Task: estimate the HSE result for EuBe2B2O6 (Fddd, #70).
Answer: calculated minimum direct band gap 3.81 eV

Q: What does r²SCAN give for Al4SrRaO8 (Imm2, #44)?
A: The calculated minimum direct band gap is 5.32 eV and the calculated band-gap energy (incl. SOC) is 5.00 eV.

Task: estimate the r²SCAN+rVV10 result for NaBC6H3F5 (P2_1, #4).
Answer: calculated minimum direct band gap 4.06 eV

Task: estimate the GW (G0W0@r²SCAN) result for Mo2TaO8 (Cm, #8).
Answer: calculated minimum direct band gap 2.10 eV, calculated band-gap energy (incl. SOC) 1.86 eV, Z(VBM) 0.70 and Z_CBM 0.73

Task: estimate the r²SCAN result for GaScMnS4 (Pnma, #62).
Answer: calculated minimum direct band gap 1.26 eV

Q: What does HSE give for anticotunnite lithium oxide?
A: The calculated minimum direct band gap is 7.48 eV and the calculated band-gap energy (incl. SOC) is 7.48 eV.
Experiment gives Li2O (Fm-3m) a band gap of 8.0 eV.

Task: estimate the HSE result for CrTl2RbCl6 (P2_1/c, #14).
Answer: calculated minimum direct band gap 3.36 eV and calculated band-gap energy (incl. SOC) 3.27 eV

Q: What does HSE give for PbNa2GeBr6 (R3, #146)?
A: The calculated minimum direct band gap is 3.02 eV, the calculated band-gap energy (incl. SOC) is 2.32 eV and the calculated minimum vertical band gap in the presence of SOC is 2.33 eV.

Q: What does HSE give for Sr2RuTaO6 (Fm-3m)?
A: The calculated minimum direct band gap is 1.76 eV.

Task: estimate the r²SCAN+rVV10 result for PaNa2Se3 (C2/m, #12).
Answer: calculated minimum direct band gap 0.88 eV and calculated band-gap energy (incl. SOC) 0.68 eV

Q: What does HSE give for Mn8Bi3LaO20 (Pm, #6)?
A: The calculated minimum direct band gap is 2.58 eV and the calculated band-gap energy (incl. SOC) is 2.49 eV.

Q: What does HSE give for CsBiS2O8 (R-3, #148)?
A: The calculated minimum direct band gap is 6.01 eV, the calculated band-gap energy (incl. SOC) is 4.64 eV and the calculated minimum vertical band gap in the presence of SOC is 4.66 eV.